Within revM06, hexagonal H3La in P6_3/mmc is found to have a calculated minimum direct band gap of 4.757 eV. When H3La (Fm-3m) is measured, the optical gap is 1.87 eV.
Li2ThBi2 in P-3m1 (at 2 GPa) was studied in LDA+SOC, where its mean atomic volume equals 25.5 Å³ per atom.
orthorhombic Cl3GeRb in Pmn2_1 was studied in MS2 (remark: doubtful: it includes the strain energy of another functional's geometry), where its energy per atom referenced to the R-3 structure equals 34.98 meV per atom.
Within GGA-PBEsol, CsRb2Ag3As2 in R-3m (-4.5% biaxial strain in the (0001) plane) is found to have an effective mass of electrons of 0.19 m_0.
Within HISS, orthorhombic Ag2CoSc3 in Cmmm (under biaxial strain of +1.2% in the (001) plane) is found to have a density of electronic states g(E) within roughly 0.4 eV on either side of the Fermi level of 0.510 states/eV per atom, an E(ε) − E(0) of 1.721 meV per atom and a direction-averaged in-plane stress σip (positive for tension) of 1.337 GPa.
Within r²SCAN, SrCu6F8 in R-3 is found to have a calculated density of 5.536 g cm⁻³, a ⟨dNN⟩ of 2.005 Å, a length of lattice vector a of 8.543 Å and an average distance from the Cu site to its 7 nearest neighbors of 2.332 Å.
C2H6Hg in P21/c was studied in HLE17, where its effective mass of electrons equals 0.88 m_0.
Within DD-r2SCANH, monoclinic C6Cl4S4 in P2_1/c (-1.2% strain applied along the [001] axis) is found to have a calculated energy gap of 3.20 eV.
SrCaGeO4 in Cmcm was studied in GGA-PBEsol, where its G_VRH equals 80.81 GPa, its VRH Young's modulus equals 202.8 GPa, its ν (Hill average) equals 0.255, its longitudinal sound velocity vl (polycrystalline) equals 6.942 km s⁻¹ and its transverse elastic wave velocity in the polycrystal equals 3.982 km s⁻¹.
Within SevenNet-0 (machine-learned potential), pyrochlore Ge2In2O7 is found to have a formation energy of -1.64 eV per atom.
hexagonal Co5Lu in P6/mmm was studied in GGA-PBEsol, where its mean atomic volume equals 12.8 Å³ per atom.
Co4Hf2Si3Ge in Amm2 was studied in r²SCAN, where its formation energy equals -0.61 eV per atom.
monoclinic Mg2O4Pb in C2/m was studied in LDA, where its calculated energy gap equals 1.11 eV.
Within SCAN+rVV10, rhombohedral CsLaSe2 in R-3m is found to have an effective mass of electrons of 0.55 m_0.
tetragonal CoGe3Pt4 in I4/mmm was studied in PBEsol+DMFT, where its maximum long-time d-shell magnetic moment in the paramagnetic phase equals 1.385 μB, its largest instantaneous d-electron local moment equals 1.734 μB and its m*/m_band equals 4.009.
Within r²SCAN, monoclinic ordered Mo0.5W0.5Pt2 in C2/m (under biaxial strain of -0.8% in the (100) plane) is found to have a density of electronic states g(E) within roughly 0.2 eV on either side of the Fermi level of 0.538 states/eV per atom, an E(ε) − E(0) of 3.863 meV per atom and a direction-averaged in-plane stress σip (positive for tension) of -5.171 GPa.
cubic AlY3 in Pm-3m was studied in HSE, where its calculated energy gap equals 0.00 eV.
γ-N (under 1 GPa pressure) was studied in HSE06+D3, where its effective mass of electrons equals 1.06 m_0.
Within GGA-PBEsol, tetragonal Br5Cs2Rh in P4/mmm (remark: doubtful) is found to have a density of electronic states g(E) within roughly 0.2 eV on either side of the Fermi level of 1.064 states/eV per atom.
Within LDA, ZrSn3S7Te in P3m1 (+1.6% uniaxial strain along [1-100]) is found to have a calculated energy gap of 0.00 eV.
Within HSE, rhombohedral MnO3Ti in R3c (under 10 GPa pressure) is found to have a calculated minimum direct band gap of 2.949 eV and a highest spin moment of any atom of 4.075 μB. When MnO3Ti (R3c) at ambient pressure is measured, the ordered moment is 3.9 μB (for Mn, 2 K, neutron diffraction).
tetragonal Pb2Ru in P4/mmm was studied in SCAN, where its density of electronic states g(E) within roughly 0.2 eV on either side of the Fermi level equals 0.491 states/eV per atom and its mean carrier speed at the Fermi energy equals 4.642 10⁵ m/s.
triclinic ordered Ba0.5Ca2.5IrO6 in P1 was studied in HSE, where its highest spin moment of any atom equals 1.726 μB.
Within r2SCAN+rVV10, Ca2MnI6 in R-3 is found to have a G_VRH of 8.60 GPa, a VRH Young's modulus of 21.69 GPa, an elastic stiffness constant C11 of 37.80 GPa, an elastic stiffness constant C12 of 10.74 GPa, an elastic stiffness constant C13 of 6.98 GPa and an elastic stiffness constant C33 of 19.58 GPa.
triclinic Br4C4S3 in P-1 (under biaxial strain of +1.5% in the (010) plane, other dimensions fixed) was studied in DSH, where its calculated energy gap equals 4.16 eV.
Within HSE, cubic NiTa3 in Pm-3n is found to have a ν (Hill average) of 0.294, a longitudinal sound velocity vl (polycrystalline) of 4.788 km s⁻¹, a transverse elastic wave velocity in the polycrystal of 2.585 km s⁻¹ and a Debye temperature ΘD from the average sound velocity of 339.1 K.
Within GGA-PBEsol, monoclinic Cu7Hg3 in C2/m (+1.5% strain applied along the [001] axis) is found to have a calculated energy gap of 0.00 eV.
Within GGA-PBEsol, Co2MnGa in Pm-3m is found to have a mean atomic volume of 11.2 Å³ per atom.
InGa3AsPSb2 in I212121 was studied in HSE, where its calculated minimum direct band gap equals 0.658 eV.
tetragonal Re7V in P4/mmm was studied in r²SCAN, where its formation energy equals 0.06 eV per atom.
Within SevenNet-0 (machine-learned potential), Nb3WTi2C6 in C2/m is found to have a G_VRH of 105.6 GPa, a VRH Young's modulus of 281.7 GPa, a ν (Hill average) of 0.334, a longitudinal sound velocity vl (polycrystalline) of 7.265 km s⁻¹, a transverse elastic wave velocity in the polycrystal of 3.625 km s⁻¹ and a Debye temperature ΘD from the average sound velocity of 546.8 K.
Within GGA-PBEsol, hexagonal AuBa2CuP2 in P-6m2 (under 6 GPa pressure) is found to have a density of electronic states g(E) within roughly 0.2 eV on either side of the Fermi level of 0.168 states/eV per atom.